Calculated properties

* KScTe2 in No. 166: HSE06 computed bandgap energy 1.60 eV
* Sr2MgP2 in Cmc21: HSE06 computed bandgap energy 1.98 eV
* Ca3AsBr3 in No. 221: GW (G₀W₀@HSE06) computed bandgap energy 3.72 eV
* LiTlS in No. 198: HSE06 computed bandgap energy 2.51 eV
* Co2AlO4 in No. 74: r2SCAN+U computed bandgap energy 2.23 eV
* ordered K0.5Na0.5CuO2 in No. 10: HSE06 computed bandgap energy 2.34 eV
* LiThFeH5 in No. 44: HSE06 computed bandgap energy 1.00 eV
* BaCu5Sb3 in No. 63: r2SCAN computed bandgap energy 0.00 eV
* Cu4Co5O9 in No. 8: r2SCAN+U computed bandgap energy 0.22 eV
* LiSrP in No. 187: HSE06 computed bandgap energy 1.44 eV
* BiCdO2I in Cmcm: HSE06 computed bandgap energy 2.42 eV; vs measured: BiCdO2I (alloy, I4/mmm): band gap 2.52 eV (nanostructure, optical absorption edge)
* Hg2WO4 in No. 13: r2SCAN+rVV10 computed bandgap energy 2.17 eV
* Ca(OH)2 in No. 164: evGW0 computed bandgap energy 8.05 eV
* SrMn2P2 in No. 139: r2SCAN+rVV10 computed bandgap energy 0.38 eV
* cristobalite-like BPO4: HSE06 computed bandgap energy 9.52 eV
* Ba2LuAuO4 in No. 123: r2SCANh computed bandgap energy 2.54 eV
* HfTiO4 in Cmmm: r2SCANh computed bandgap energy 3.46 eV; vs measured: HfTiO4 (orthorhombic, Pbcn): optical gap 3.42 eV (film, annealed, indirect allowed transition, XPS Hf:Ti 0.38:0.62, optical absorption)
* Cu3SbS3 in No. 148: DD-r2SCANH with spin-orbit coupling computed bandgap energy 1.21 eV; vs measured: Cu3SbS3 (phase not stated): band gap 1.83 eV (approximate value)
* HgBr2 in No. 12: r2SCAN+D4 computed bandgap energy 2.60 eV; vs measured: HgBr2 (Cmc21): band gap 3.3 eV
* Tl2AuTaTe4 in No. 121: HSE06 computed bandgap energy 0.77 eV
* CsHTeO3 in No. 1: r2SCANh computed bandgap energy 4.88 eV
* SiP2O7 in No. 148: GW (G₀W₀@r2SCAN) computed bandgap energy 10.02 eV
* K3Cu4F12 in No. 123: r2SCAN computed bandgap energy 0.00 eV
* rhombohedral GdCr3(BO3)4: r2SCAN computed bandgap energy 2.83 eV